Computed values

With SCAN+rVV10, we obtain for La2Ir3NiP4 [P-4m2] (+2.4% shear strain between [110] and [001]) (remark: doubtful: the cells may differ in a second way, such as a distortion that only some of them made, so their differences needn't come from the stated change) a D(E) averaged from about 0.2 eV below to about 0.2 eV above EF of 0.540 states/eV per atom.
With r2SCAN, we obtain for VIrRhCo [Pmmm] a lattice parameter along the a axis of 3.604 Å, a b-axis length of 3.736 Å, a c-axis length of 3.760 Å, a theoretical density of 13.28 g cm⁻³, a ⟨dNN⟩ of 2.596 Å and a smallest first-neighbour distance of cobalt of 2.596 Å.
With r2SCAN+rVV10, we obtain for Ge3Cl2Br4 [P-3m1] an atomic volume of 27.8 Å³ per atom.
Calculations on Rb2NaFeH6 [P-3m1] with PBEsol yield an E_form of -0.16 eV/atom.
Calculations on NbCr5 [Cmmm] with mBEEF yield a D(E) averaged from about 0.2 eV below to about 0.2 eV above EF of 0.600 states/eV per atom.
Calculations on Ta2CoAg [Pmm2] with SevenNet-l3i5 (machine-learned potential) yield an E_form of 0.24 eV/atom.
With PBEsol, we obtain for scheelite-type NaO4I [I41/a] (-0.5% biaxial strain in the (001) plane) a strain-induced change in total energy of 0.267 meV atom⁻¹ and an average in-plane stress (σxx + σyy)/2 (tensile > 0) of -0.325 GPa.
With HSE06, we obtain for YNaPb2S4 [P2/m] (on the lattice of YNaSn2S4) a ⟨dNN⟩ of 2.795 Å and a mean bond length between the Pb site and its 6 nearest neighbours of 2.948 Å.
Calculations on Ba2Cu2Te2Se [C2/m] with r2SCAN yield an E_form of -1.23 eV/atom.
Calculations on Ni5In2 [Cccm] (+3% biaxial strain in the (001) plane) with r2SCAN+rVV10 yield an atomic volume of 13.6 Å³ per atom.
Experimentally, unstrained CrSi (P213) has a volume of 12.33 Å³/atom (diffraction). With r2SCAN, we obtain for B20 CrSi (-3% uniaxial strain along [110]) an atomic volume of 11.7 Å³ per atom.
With PBEsol, we obtain for ullmannite-type IrBiS (-3.6% uniaxial strain along [001]) a theoretical energy band gap of 0.65 eV.